DFT-PBEsol predicts that tetragonal GaNb4Ge (space group #124) has a cell volume per atom of 16.7 A^3/atom.
MACE-MPA-0 (machine-learned potential) gives rhombohedral Al3GaMg2O8 (space group #160) a cell volume per atom of 9.9 A^3/atom.
SOGGA gives orthorhombic ZnLaSi (space group #22) a cell volume per atom of 21.3 A^3/atom.
SevenNet-l3i5 (machine-learned potential) gives orthorhombic Al4FeLa (space group #51) a cell volume per atom of 18.2 A^3/atom.
In experiments on MoMgO4 (C2/m), the volume is 13.23 Å³/atom (293 K, diffraction). DFT-PBEsol predicts that wolframite-type MoMgO4 has a cell volume per atom of 10.8 A^3/atom.
DFT-PBEsol gives monoclinic Ta2Se3 (space group #11) a cell volume per atom of 19.4 A^3/atom.
DFT-PBEsol gives tetragonal Al2Fe3Ti (space group #123) a cell volume per atom of 11.8 A^3/atom.
DFT-r2SCAN gives monoclinic AlInScN3 (space group #15) a cell volume per atom of 10.8 A^3/atom.
SevenNet-0 (machine-learned potential) gives triclinic Sn2Ge2STe3 (space group #2) a cell volume per atom of 28.3 A^3/atom.
PET-OMat-S (machine-learned potential) predicts that monoclinic Fe2TeSeS2 (space group #6) has a cell volume per atom of 16.7 A^3/atom.
DFT-PBEsol predicts that triclinic RuSn4P4 (space group #1) has a cell volume per atom of 21.7 A^3/atom.
PET-OMat-S (machine-learned potential) predicts that orthorhombic MnInScSe3 (space group #63) (remark: not the ground state) has a cell volume per atom of 25.4 A^3/atom.
BEEF-vdW predicts that monoclinic HfWTe3S (space group #8) has a cell volume per atom of 27.2 A^3/atom.
DFT-HSE06 predicts that rhombohedral Mg8N4H3F (space group #166) has a cell volume per atom of 11.0 A^3/atom.
HSE06+D3 gives InGaSTe (space group P-3m1) a cell volume per atom of 28.5 A^3/atom.
DFT-r2SCAN gives SrCa3Ag2Pd2 (space group P-4m2) a cell volume per atom of 24.3 A^3/atom.
rev-vdW-DF2 predicts that monoclinic Ge4Bi3SbS4Te6 (space group #8) has a cell volume per atom of 28.4 A^3/atom.
r²SCAN+SOC gives IrPt8 (space group I4/mmm) a cell volume per atom of 15.2 A^3/atom.
HSE06+D3 gives As4O2Se3S (space group Cm) a cell volume per atom of 20.7 A^3/atom.
EAM (force field) predicts that monoclinic Cu2AgAu2Pd2 (space group #12) has a cell volume per atom of 14.9 A^3/atom.
DFT-PBEsol gives orthorhombic CaCs2ClI3 (space group #71) a cell volume per atom of 44.4 A^3/atom.
Experiment gives PuRb2Cl6 (P63mc) a volume of 31.11 Å³/atom (diffraction). DFT-PBEsol predicts that trigonal PuRb2Cl6 (space group #164) has a cell volume per atom of 29.6 A^3/atom.
DFT-r2SCAN predicts that orthorhombic GaScMg (space group #62) has a cell volume per atom of 20.0 A^3/atom.
PET-OMat-S (machine-learned potential) predicts that hexagonal Ag3Y3Si2Ge (space group #189) has a cell volume per atom of 20.5 A^3/atom.